Computed values

Formula	Symmetry	Functional	Atomic volume [Å³/atom]	experimental value
cubic silicon pyrophosphate	Pa-3	optB86b-vdW	11.3	SiP2O7 (P21/c): volume = 10.88 Å³/atom (diffraction)
ZrSe3	P21/m	rev-vdW-DF2	23.9	volume = 23.89 Å³/atom (diffraction)
hexagonal lanthanum oxysulfide	P-3m1	MS2	19.5	volume = 19.70 Å³/atom (diffraction)
YVO4	I41/amd	PBE0	13.2	volume = 13.28 Å³/atom (diffraction)
L12 CrPt3	Pm-3m	BEEF-vdW	15.5	volume = 14.52 Å³/atom (diffraction)
Li2BeF4	R-3	BLYP	11.3	volume = 10.82 Å³/atom (diffraction)
rhombohedral B4C	R-3m	BLYP	7.5	-
Re4Si7	Cm	rVV10	14.2	-
rock-salt KCl	Fm-3m	RPBE	35.6	volume = 30.94 Å³/atom (diffraction)
monoclinic cupric fluoride	-	BEEF-vdW	12.9	volume = 11.45 Å³/atom (diffraction)
α-magnesium hydride	P42/mnm	LAK	10.1	volume = 10.27 Å³/atom (diffraction)
KLuW	C2/c	RPBE	14.0	volume = 12.85 Å³/atom (293 K, diffraction)